LAK predicts that CdAs (F-43m) (remark: doubtful: it includes the strain energy of another functional's geometry) has a formation energy from the elements of 0.14 eV per atom.
PBE+D3 predicts that InAlO₃ (Cc) (+3% uniaxial deformation along [010]) (remark: doubtful) has a hole conductivity effective mass (directional harmonic mean) of 8.965 m_0.
DFT (PBEsol) predicts that a nanosheet of molybdenum disulphide (both in-plane lattice constants changed by +1%) has a strain-induced change in total energy of 2.555 meV per atom and an average in-plane stress (tensile positive) of 1.446 N/m.
PET-OMAD-S (machine-learned potential) gives CaHf₂W₂S₆ (P4/mmm) a minimum optical phonon frequency ω_min at the Γ point (imaginary modes negative) of -100.8 cm-1.
DFT (PBEsol) gives ordered CsI₀.₅Br₀.₅ (Fm-3m) (+1.6% biaxial strain parallel to (001), zero out-of-plane strain) a mean nearest-neighbour distance of 3.847 Å, a shortest I–X distance (X in the first shell) of 3.847 Å and a longest I bond length in the first coordination shell of 3.847 Å.
PET-MAD-S 1.6 (machine-learned potential) predicts that Cs2AuF4 (I4/mmm) has a cell volume per atom of 21.9 Å3/atom.
DFT (PBEsol) gives InAlAsBi (Pmm2) ((100) in-plane biaxial strain of -2%) a longest As bond length in the first coordination shell of 2.640 Å and an out-of-plane strain normal to (100) of 1.573 %.
r2SCAN meta-GGA gives Y3TlP4 (Pm-3m) a VRH Poisson's ratio of 0.271, a longitudinal wave speed c_L in a polycrystal of 5.202 km/s, a transverse acoustic velocity v_T in polycrystalline form of 2.916 km/s and a Debye temperature from elastic wave velocities of 339.0 K.
DFT (PBE) predicts that Na₃Ag₂F₅ (I4/mmm) has a formation energy from the elements of -1.99 eV per atom.
rev-vdW-DF2 predicts that orthorhombic silicon diselenide (+3% biaxial strain parallel to (100), zero out-of-plane strain) (remark: without LO-TO splitting) has an ω_max(Γ) of 472 cm-1. In the lab, unstrained SiSe2 (bulk chain structure of edge-sharing tetrahedra, Ibam) shows a highest zone-centre phonon of 515 cm⁻¹ (Raman).
rigid-ion Morse (force field) predicts that Sn₂SiGeO₈ (Immm) has a cell volume per atom of 10.4 Å3/atom.
DFT (PBEsol) predicts that delta′-niobium nitride (P6₃/mmc) (remark: doubtful) has a ⟨v_F⟩ of 4.791 10⁵ m/s.
DFT (PBEsol) predicts that Rb2MnTe2 (Ibam) (-0.75% biaxial strain in the (001) plane) has a net magnetization of 1.00 μB/atom.
DFT (PBEsol) predicts that a sheet of Mo2S3Se (+1.2% biaxial strain in its plane) has a strain-induced change in total energy of 3.960 meV per atom and an average in-plane stress (tensile positive) of 1.915 N/m.
DFT (PBEsol) gives ordered Mo₀.₅W₀.₅N (P-6m2) ((10-10) in-plane biaxial strain of +0.8%) a density of states within about 0.2 eV of the Fermi energy of 0.534 states/eV per atom, a strain-induced change in total energy of 3.082 meV per atom and a mean in-plane stress (negative in compression) of 6.217 GPa.
DFT (PBE) predicts that ordered Ta₀.₅Nb₀.₅N (Cm) (remark: doubtful) has a hole conductivity effective mass (directional harmonic mean) of 0.181 m_0.
DFT-LDA gives rock-salt YTe (Fm-3m) a second-order elastic constant C44 of 9.53 GPa.
DFT (PBEsol) predicts that NbMo (R-3m) has a unit-cell parameter a of 3.072 Å, a unit-cell edge length c of 12.30 Å, a density ρ of 9.357 g/cc and a mean nearest-neighbour distance of 2.711 Å.
PBE+D3(BJ) predicts that MoSTe (R3m) has a cell volume per atom of 20.1 Å3/atom.
DFT (PBE) predicts that FeRhNi₂ (Pmm2) has a density ρ of 9.460 g/cc, a mean nearest-neighbour distance of 2.531 Å, a unit-cell parameter a of 3.611 Å, a b lattice parameter of 3.671 Å, a unit-cell edge length c of 7.312 Å and an average distance from the Rh site to its 12 nearest neighbors of 2.604 Å.
DFT (PBEsol) predicts that Mg2ZrSiO6 (R3) (remark: doubtful) has a hole conductivity effective mass (directional harmonic mean) of 2.378 m_0.
PET-OMAD-S (machine-learned potential) gives Zr₃Si₃N₈ (R3) a bulk modulus of 157 GPa.
Stillinger-Weber (force field) gives ordered Cd₀.₅Hg₀.₅S (Pmn2₁) a cell volume per atom of 25.0 Å3/atom.
r2SCAN meta-GGA predicts that Al₄AsPSb₂ (Pm) has a hole conductivity effective mass (directional harmonic mean) of 0.333 m_0.